Calculated properties

In the lab, unstrained CuGaS2 (I-42d) shows an electron mass of 0.13 m_e (phase-shift-difference).
Task: estimate the r²SCAN result for chalcopyrite CuGaS2 (space group I-42d) (+1.5% uniaxial deformation along [100]).
Answer: mean electron effective mass 0.17 electron masses

Task: estimate the PBEsol result for MgTiCdGa (space group Pmmm) (-1.5% biaxial strain in the (010) plane, other dimensions held).
Answer: density of states within about 0.2 eV of the Fermi level 0.469 states/eV per atom, mean Fermi velocity 4.279 10⁵ m/s, energy relative to the unstrained cell 5.996 meV/atom and mean in-plane stress, positive in tension -3.418 GPa

Q: What does r²SCAN give for CaScSb2 (space group I4/mmm) (+3.6% equibiaxial strain in (001))?
A: The strain normal to the (001) plane is -1.841 %.

Task: estimate the HSE06 result for Pb2CdSnSe4 (space group R-3m).
Answer: mean electron effective mass 0.15 electron masses

Task: estimate the r²SCAN result for BeHg2Te3 (space group Cmc21).
Answer: volume 30.5 Å³ per atom

Task: estimate the v2-sregTM result for BaIrSiO6 (space group P312) (remark: doubtful: the run may have ended in a false, metastable or unconverged electronic or spin state).
Answer: net magnetic moment 0.29 μB per atom

Task: estimate the SCAN result for CaCu4SbAs (space group Cmmm) (at 12 GPa).
Answer: computed band gap 0.00 eV

Task: estimate the SevenNet-l3i5 (machine-learned potential) result for YAsO4 (space group P21/c).
Answer: shear modulus (Hill average) 85.94 GPa, Young's modulus (Hill average) 218.6 GPa, Poisson's ratio (Hill average) 0.272, longitudinal speed of sound in a polycrystal 7.033 km/s, transverse speed of sound in a polycrystal 3.937 km/s and elastic Debye temperature 580.2 K

Q: What does vdW-DF2 give for Ca3GeO5 (space group P-43m) (-1.5% equibiaxial strain in (001))?
A: The energy relative to the unstrained cell is 1.677 meV/atom and the mean in-plane stress, positive in tension is -1.272 GPa.

Task: estimate the PBEsol+DMFT result for VGe2 (space group I4/mmm).
Answer: largest lasting moment of a d shell in the paramagnet 0.201 μB, largest instantaneous moment of a d shell 1.901 μB and mass enhancement of the quasiparticles 1.248

In experiments on unstrained CuGaO2 (Pna21), the band gap is 1.47 eV (powder, diffuse reflectance absorption edge).
Task: estimate the HSE06 result for delafossite CuGaO2 (-0.75% uniaxial deformation along [11-20]).
Answer: computed smallest direct gap 3.799 eV, energy relative to the unstrained cell 0.497 meV/atom and uniaxial stress, positive in tension -1.634 GPa

Q: What does LDA give for Bi3SbS3 (space group P21/m) (+1% equibiaxial strain in (100))?
A: The hole mass (harmonic mean over directions) is 0.352 m_e.

Task: estimate the HSE06 result for La6C2SnSb (space group Fm-3m).
Answer: computed band gap 0.00 eV

Q: What does Hartree-Fock give for ordered Mg0.5Zn0.5Co2S4 (space group F-43m) (-3% equibiaxial strain in (111))?
A: The computed band gap is 8.89 eV.

Q: What does PBEsol give for KGdSSe (space group R3m)?
A: The computed band gap is 1.49 eV.

Q: What does HSE06 give for CaLaAgSe3 (space group P21/m)?
A: The onset of strong absorption (10 per μm) is 3.174 eV, the reflectance at 589 nm is 22.20 %, the refractive index at 589 nm is 2.782, the extinction coefficient at 589 nm is 0.011, the refractive index at 193 nm is 2.208 and the extinction coefficient at 193 nm is 1.738.

Q: What does PET-OMat-S (machine-learned potential) give for Hf2TiSiC4 (space group P3m1) (P3m1 order with 30% unlike pairs)?
A: The elastic constant C44 is 42.21 GPa, the highest zone-centre vibration of the computed cell is 806.7 cm⁻¹, the energy relative to the P3m1 order with 20% unlike pairs is -18.40 meV/atom, the Poisson's ratio (Hill average) is 0.359, the longitudinal speed of sound in a polycrystal is 5.623 km/s and the transverse speed of sound in a polycrystal is 2.637 km/s.

Q: What does HSE12 give for K2BaMnV2O8 (space group P-3m1) (+1% biaxial strain in the (11-20) plane)?
A: The net magnetic moment is 0.36 μB per atom.

Q: What does PBEsol give for Ca2Ti2As2OCl2 (space group I4/mmm) (+1.5% equibiaxial strain in (001))?
A: The volume is 18.9 Å³ per atom.

Q: What does r²SCAN give for BiNbO4 (space group I41/amd)?
A: The elastic Debye temperature is 313.2 K.

Q: What does PBEsol give for HfZrTiN3 (space group P21/m)?
A: The volume is 10.8 Å³ per atom.

Q: What does RPA@r²SCAN give for Cu2TiN2 (space group P-3m1)?
A: The formation energy is -0.37 eV per atom.

Task: estimate the PBEsol result for AuSbAs (space group P213) (pressure: 2 GPa).
Answer: volume 21.8 Å³ per atom

Q: What does HSE06 give for CuAl2S3I (space group Cm) (+4.5% uniaxial deformation along [100])?
A: The volume is 23.3 Å³ per atom.

Q: What does WC give for Zr4W (space group I4/m)?
A: The volume is 20.8 Å³ per atom.

Q: What does PET-OMat-S (machine-learned potential) give for MgZr4InC2 (space group P-6m2)?
A: The volume is 18.8 Å³ per atom.

In the lab, TiO2 (P42/mnm) shows a volume of 10.38 Å³/atom (diffraction).
Task: estimate the r²SCAN result for rutile (TiO2).
Answer: volume 10.4 Å³ per atom

Q: What does HSE06 give for CaGa (space group Pnma)?
A: The density of states within about 0.2 eV of the Fermi level is 0.430 states/eV per atom, the shear modulus (Hill average) is 27.03 GPa, the Young's modulus (Hill average) is 65.70 GPa, the Poisson's ratio (Hill average) is 0.215, the longitudinal speed of sound in a polycrystal is 4.689 km/s and the transverse speed of sound in a polycrystal is 2.825 km/s.

Task: estimate the HSE06 result for Mg5PbSSe5 (space group R3) (on the lattice of Mg5HgSSe5).
Answer: computed band gap 2.29 eV

Q: What does r²SCAN give for LaCuOS (space group P4/nmm) (lattice parameters set to LaCuOSe values) (remark: without LO-TO splitting)?
A: The highest zone-center phonon frequency is 446 cm⁻¹.

Q: What does TPSS give for KCaNb2O6 (space group Cmmm) (remark: doubtful: it includes the strain energy of another functional's geometry)?
A: The formation energy is -2.59 eV per atom.

Task: estimate the revTPSS result for TiSiO4 (space group I41/a) (+4.5% uniaxial deformation along [110]) (remark: doubtful).
Answer: mean electron effective mass 3.62 electron masses